crystal & space group & system & experiment & method & remark & result \\
\hline
tetragonal TaCo$_2$Al(110) surface & P4/mmm & 3.9 Å film & - & DFT-PBEsol & - & surface energy 2.40 J/m2 \\
YAl2N3 & Cmc21 & (110) surface, 10.0 Å film & - & HSE06@PBE & - & electron affinity 1.49 eV \\
monoclinic In$_2$GaSb$_2$As & Cm & aluminum on the gallium site, 1 in 6 & - & DFT (LDA) & doubtful: it includes the strain energy of another functional's geometry & substitution energy -0.18 eV \\
InGaAs$_2$ & - & slab model of the (100) surface, about 12 Å thick ({11-20} on the underlying hexagonal axes), with Sb for the outermost As & - & DFT-PBEsol & - & calculated band gap 0.92 eV \\
trigonal In$_6$AsP$_2$Sb$_3$(10$\bar{1}$0) surface & P31m & 13.4 Å film & - & DFT-PBE & - & ionization energy 4.68 eV \\
BiSbSeTe$_2$ & - & atomically thin sheet & - & PW91 & - & ionization energy 5.26 eV \\
delta′-dititanium nitride & I4$_1$/amd & phosphorus on the nitrogen site, 1 in 10 & - & DFT-PBE & - & density of states within about 0.4 eV of the Fermi level 0.536 states/eV per atom \\
fluorite-type PtAl2 & Fm-3m & (111) surface, 6.8 Å film & - & DFT-PBE & - & work function 4.18 eV \\
orthorhombic strontium zirconate(001) surface & Pnma & 11.5 Å film & - & DFT-r2SCAN & - & electron affinity 1.76 eV \\
Tl2O & R-3m & - & - & r2SCAN+rVV10 & doubtful & hole mass (harmonic mean over directions) 0.263 m_e \\
calcium carbide-II & - & - & CaC2 (C11, I4/mmm): formation enthalpy -59.8 kJ/mol (298 K) & DFT-r2SCAN & - & formation energy -0.22 eV/atom \\
CrSiTe3 & R-3 & sheet, 1 layer & - & DFT-PBE & - & net magnetic moment 0.60 μB/atom \\
orthorhombic Ti$_2$GaAl & Pmmm & - & - & DFT-PBE & - & density of states within about 0.2 eV of the Fermi level 0.806 states/eV per atom \\
Ga2Al3P3As2 & Imm2 & neutral P interstitial, 30-atom cell & - & MS2 & - & net spin moment of the cell 1 μB; largest spin moment on one atom 0.135 μB \\
ScInF6 & R-3 & (10-10) surface, 8.1 Å film & - & DFT-PBEsol & doubtful: the cells may differ in a second way, such as a distortion that only some of them made, so their differences needn't come from the stated change & distance between the film's outermost nuclei 9.763 Å \\
monoclinic Na$_4$TiSnO$_6$ & C2 & - & - & MACE-MPA-0 (machine-learned potential) & - & bulk modulus 83 GPa \\
monoclinic HfZrS$_4$ & C2/m & - & - & DFT (LDA) & - & volume 20.8 Å³/atom \\
orthorhombic Mn$_4$Co$_2$CuAuAl$_8$ & Fmmm & - & - & PET-OMat-S (machine-learned potential) & - & shear modulus (Hill average) 68.27 GPa; Young's modulus (Hill average) 176.1 GPa; highest zone-centre vibration of the computed cell 379.0 cm⁻¹; energy of mixing from Mn2CoAuAl4 and Mn2CoCuAl4 in the Pmmm structure -0.881 meV/atom \\
Ga4TeSeS2 & - & sheet & - & DFT-r2SCAN & - & mean in-plane Young's modulus of the sheet 76.19 N/m \\
cubic zirconium silicate & F$\bar{4}$3m & boron on the silicon site, 1 in 4 & undoped ZrSiO4 (I41/amd): band gap 7.1 eV (estimate from synchrotron-excited luminescence spectra) & DFT-PBEsol & - & calculated widest gap near the Fermi level 4.660 eV; calculated gap between filled and empty levels 0.000 eV \\
GeSiO4 & P21/c & (010) surface, 8.7 Å film & - & DFT-PBE & - & mean distance to the nearest neighbour 1.777 Å; distance between the film's outermost nuclei 8.454 Å; shortest distance between two atoms 1.717 Å \\
cubic ScAl$_3$N$_4$ & Pm$\bar{3}$m & neutral aluminum-on-scandium antisite, 32-atom cell & - & DFT-HSE06 & - & calculated widest gap near the Fermi level 3.854 eV; calculated gap between filled and empty levels 3.854 eV \\
trigonal CuZnS$_2$ & P3m1 & - & - & DFT-PBE & - & lattice constant a 3.763 Å; lattice constant c 12.35 Å; density 4.234 g/cm³; mean distance to the nearest neighbour 2.301 Å; shortest distance between two atoms 2.274 Å \\
beta-GaSe & P63/mmc & neutral Ga-on-Se antisite, 32-atom cell & - & PBE+D3(BJ) & - & mean outward shift of the defect site's first shell of neighbours 0.073 Å; largest shift of a host atom 0.123 Å \\